Simulation summary

Ba3ZrTi2O9 (space group P4mm); r²SCAN; unit-cell parameter a: 4.080 Å; lattice parameter c: 12.19 Å; mass per unit volume: 6.077 g/cm³; mean nearest-neighbour (NN) spacing: 2.159 Å
MgLa₂Ni₂ (space group P4/mbm), biaxial ε_∥ = +2%, (001) plane; GGA-PBEsol; unit-cell parameter a: 7.640 Å; lattice parameter c: 3.773 Å; mass per unit volume: 6.326 g/cm³; mean nearest-neighbour (NN) spacing: 2.831 Å; d_min(La–first shell): 2.935 Å; distance from La to its farthest first-shell neighbor: 2.945 Å [measured: unstrained MgLa2Ni2 (P4/mbm): a = 7.645 Å (X-ray diffraction)]
LiNb₂O₅ (space group Cmmm), uniaxial [010] strain of +2.25%; r²SCAN; unit-cell parameter a: 4.028 Å; b: 12.56 Å; lattice parameter c: 3.900 Å; mass per unit volume: 4.590 g/cm³; mean nearest-neighbour (NN) spacing: 2.072 Å; d_min(Li–first shell): 2.776 Å
TiW₂NbO₈ (space group P2/m), biaxial ε_∥ = +2%, (010) plane; GGA-PBEsol; unit-cell parameter a: 4.967 Å; b: 2.755 Å; lattice parameter c: 9.930 Å; mass per unit volume: 7.780 g/cm³; mean nearest-neighbour (NN) spacing: 1.995 Å; d_min(Ti–first shell): 1.974 Å
La₂FeScO₆ (space group P4/mmm), under 20 GPa pressure; GGA-PBEsol; unit-cell parameter a: 3.818 Å; lattice parameter c: 7.533 Å; mass per unit volume: 7.175 g/cm³; mean nearest-neighbour (NN) spacing: 2.022 Å; d_min(Fe–first shell): 1.798 Å; distance from Fe to its farthest first-shell neighbor: 1.909 Å
Ag₃Cu₃Sn₂ (space group Amm2), uniaxial [010] strain of +0.5%; GGA-PBE; unit-cell parameter a: 4.492 Å; b: 11.86 Å; lattice parameter c: 10.34 Å; mass per unit volume: 9.060 g/cm³; mean nearest-neighbour (NN) spacing: 2.747 Å; d_min(Sn–first shell): 2.758 Å
ScInAlGaN4 (space group Imma), +0.8% biaxial strain in the (010) plane; GGA-PBEsol; unit-cell parameter a: 6.186 Å; b: 6.199 Å; lattice parameter c: 8.748 Å; mass per unit volume: 6.188 g/cm³; mean nearest-neighbour (NN) spacing: 2.138 Å; d_min(In–first shell): 2.277 Å
HfZrTiN3 (space group P3m1), -1.6% biaxial strain in the (0001) plane; r²SCAN; unit-cell parameter a: 3.108 Å; lattice parameter c: 15.57 Å; mass per unit volume: 9.169 g/cm³; mean nearest-neighbour (NN) spacing: 2.197 Å; d_min(N–first shell): 2.137 Å; distance from N to its farthest first-shell neighbor: 2.296 Å
Co₂HfSi₂ (space group I4/mmm), biaxial ε_∥ = +1.6%, (001) plane; GGA-PBEsol; unit-cell parameter a: 3.758 Å; lattice parameter c: 9.427 Å; mass per unit volume: 8.796 g/cm³; mean nearest-neighbour (NN) spacing: 2.364 Å; d_min(Hf–first shell): 2.897 Å; distance from Hf to its farthest first-shell neighbor: 3.014 Å
KO₃Br (space group R3m), biaxial ε_∥ = -3%, (0001) plane; GGA-PBE; unit-cell parameter a: 5.867 Å; lattice parameter c: 9.090 Å; mass per unit volume: 3.070 g/cm³; mean nearest-neighbour (NN) spacing: 1.924 Å; d_min(Br–first shell): 1.690 Å; distance from Br to its farthest first-shell neighbor: 1.690 Å [measured: unstrained KO3Br (R3m): a = 6.014, c = 8.156 Å; unstrained KO3Br (hexagonal, R3m): density 3.27 g/cm³ (298 K)]
Ti₂Sn (space group P6₃/mmc), under 2.5 GPa pressure; GGA-PBEsol; unit-cell parameter a: 4.661 Å; lattice parameter c: 5.524 Å; mass per unit volume: 6.853 g/cm³; mean nearest-neighbour (NN) spacing: 2.715 Å; d_min(Ti–first shell): 2.691 Å; distance from Ti to its farthest first-shell neighbor: 3.025 Å [measured: Ti2Sn (Ni2In type, P63/mmc) at ambient pressure: a = 4.653, c = 5.7 Å]
RhPt (space group R-3m); GGA-PBEsol; unit-cell parameter a: 2.725 Å; lattice parameter c: 13.31 Å; mass per unit volume: 17.34 g/cm³; mean nearest-neighbour (NN) spacing: 2.720 Å; d_min(Rh–first shell): 2.720 Å; distance from Rh to its farthest first-shell neighbor: 2.725 Å
YCoGe (space group Pnma); GGA-PBE; unit-cell parameter a: 6.906 Å; b: 4.235 Å; lattice parameter c: 7.197 Å
Sr₂ZrRuO₆ (space group I4/m), biaxial ε_∥ = -3%, (001) plane; r²SCAN; unit-cell parameter a: 5.497 Å; lattice parameter c: 8.291 Å; mass per unit volume: 6.145 g/cm³; mean nearest-neighbour (NN) spacing: 2.096 Å; d_min(Zr–first shell): 2.031 Å; distance from Zr to its farthest first-shell neighbor: 2.115 Å
BaLa₂TiO₆ (space group R32); GGA-PBE; unit-cell parameter a: 6.206 Å; lattice parameter c: 16.38 Å; mass per unit volume: 5.096 g/cm³; mean nearest-neighbour (NN) spacing: 2.113 Å
Hf₂Ti₂CN₃ (space group R3m), biaxial ε_∥ = -1%, (0001) plane; GGA-PBE; unit-cell parameter a: 3.112 Å; lattice parameter c: 30.78 Å; mass per unit volume: 9.780 g/cm³; mean nearest-neighbour (NN) spacing: 2.187 Å; d_min(C–first shell): 2.155 Å; distance from C to its farthest first-shell neighbor: 2.245 Å
ZrTi₇Si₈ (space group Pmmm); GGA-PBEsol; unit-cell parameter a: 4.159 Å; b: 7.321 Å; lattice parameter c: 7.633 Å; mass per unit volume: 4.652 g/cm³; mean nearest-neighbour (NN) spacing: 2.614 Å; d_min(Si–first shell): 2.582 Å
MgHgZnS3 (space group P3m1), -0.8% biaxial strain in the (0001) plane; GGA-PBEsol; unit-cell parameter a: 3.939 Å; lattice parameter c: 9.880 Å; mass per unit volume: 4.834 g/cm³; mean nearest-neighbour (NN) spacing: 2.397 Å; d_min(Mg–first shell): 2.425 Å; distance from Mg to its farthest first-shell neighbor: 2.432 Å
Sn₄S₆TeSe (space group Pm); PBE+D3(BJ); unit-cell parameter a: 6.501 Å; b: 3.706 Å; lattice parameter c: 12.07 Å; mass per unit volume: 4.989 g/cm³; mean nearest-neighbour (NN) spacing: 2.626 Å; ∠(a, c) of the conventional cell: 91.07 °
Pt₂Ni₂GeSi₃ (space group Pm), biaxial ε_∥ = -0.8%, (001) plane; GGA-PBEsol; unit-cell parameter a: 5.308 Å; b: 3.477 Å; lattice parameter c: 5.902 Å; mass per unit volume: 10.13 g/cm³; mean nearest-neighbour (NN) spacing: 2.328 Å; d_min(Pt–first shell): 2.408 Å
Fe₄GeSi₃ (space group R3), biaxial ε_∥ = +2%, (0001) plane; GGA-PBEsol; unit-cell parameter a: 6.425 Å; lattice parameter c: 7.689 Å; mass per unit volume: 6.891 g/cm³; mean nearest-neighbour (NN) spacing: 2.302 Å; d_min(Fe–first shell): 2.302 Å; distance from Fe to its farthest first-shell neighbor: 2.801 Å
FeCoNi₂B₄ (space group Pmm2), Pmm2 atomic arrangement with 60% mixed pairs; GGA-PBE; unit-cell parameter a: 2.916 Å; b: 2.998 Å; lattice parameter c: 7.307 Å; mass per unit volume: 7.161 g/cm³; mean nearest-neighbour (NN) spacing: 1.955 Å
elemental silver (space group Fm3̄m), under 3 GPa pressure; GGA-PBEsol; unit-cell parameter a: 4.021 Å; mass per unit volume: 11.02 g/cm³; mean nearest-neighbour (NN) spacing: 2.843 Å; d_min(Ag–first shell): 2.843 Å; distance from Ag to its farthest first-shell neighbor: 2.843 Å; volume strain ε_V: -2.333 % [measured: Ag (Fm-3m) at ambient pressure: density 10524 kg/m³ (293 K, purest); Ag (fcc, Fm-3m): a = 4.09 Å (in calcined multiphase oxide composite powder, XRD Rietveld refinement)]
TaNb2VO10 (space group Pm), -1.2% uniaxial strain along [010]; GGA-PBE; unit-cell parameter a: 4.000 Å; b: 3.747 Å; lattice parameter c: 12.84 Å; mass per unit volume: 4.985 g/cm³; mean nearest-neighbour (NN) spacing: 1.827 Å; d_min(Ta–first shell): 1.843 Å
TiYO3 (space group P3m1), at 5 GPa; GGA-PBE; unit-cell parameter a: 3.468 Å; lattice parameter c: 5.599 Å; mass per unit volume: 5.261 g/cm³; mean nearest-neighbour (NN) spacing: 2.117 Å
Ga₃AlN₄ (space group P3m1); GGA-PBEsol; unit-cell parameter a: 3.164 Å; lattice parameter c: 10.28 Å; mass per unit volume: 5.444 g/cm³; mean nearest-neighbour (NN) spacing: 1.924 Å
Hf2ZrGeO8 (space group C2/m); GGA-PBEsol; unit-cell parameter a: 12.38 Å; b: 3.459 Å; lattice parameter c: 5.915 Å; mass per unit volume: 8.593 g/cm³; mean nearest-neighbour (NN) spacing: 2.031 Å; ∠(a, c) of the conventional cell: 98.08 °
lanthanum metal (space group Fm3̄m), under 8 GPa pressure; GGA-PBE (remark: doubtful); unit-cell parameter a: 4.922 Å; mean nearest-neighbour (NN) spacing: 3.481 Å; average La-site bond length (12 nearest neighbors): 3.481 Å
ScSi₂NbO₈ (space group I4̄m2); r²SCAN; unit-cell parameter a: 6.496 Å; lattice parameter c: 5.921 Å; mass per unit volume: 4.280 g/cm³; mean nearest-neighbour (NN) spacing: 1.698 Å; d_min(Sc–first shell): 2.101 Å; distance from Sc to its farthest first-shell neighbor: 2.295 Å
MgFeClBr₃, free-standing 2D crystal, uniaxial strain of +2% in the sheet plane, transverse to the shortest primitive vector; GGA-PBEsol; unit-cell parameter a: 3.655 Å; b: 6.560 Å; mean nearest-neighbour (NN) spacing: 2.544 Å; thickness between the outermost atoms: 2.991 Å; d_min(Fe–first shell): 2.507 Å; distance from Fe to its farthest first-shell neighbor: 2.600 Å
Cs2Ni3P2I2 (space group Fmm2); GGA-PBEsol; unit-cell parameter a: 6.302 Å; b: 14.94 Å; lattice parameter c: 10.87 Å; mass per unit volume: 4.916 g/cm³; mean nearest-neighbour (NN) spacing: 2.589 Å; d_min(Cs–first shell): 3.610 Å
MgHfSi₂O₇ (space group C2), uniaxial [010] strain of -1.5%; GGA-PBE; unit-cell parameter a: 6.582 Å; b: 8.366 Å; lattice parameter c: 4.785 Å; mass per unit volume: 4.809 g/cm³; mean nearest-neighbour (NN) spacing: 1.714 Å; d_min(Hf–first shell): 2.034 Å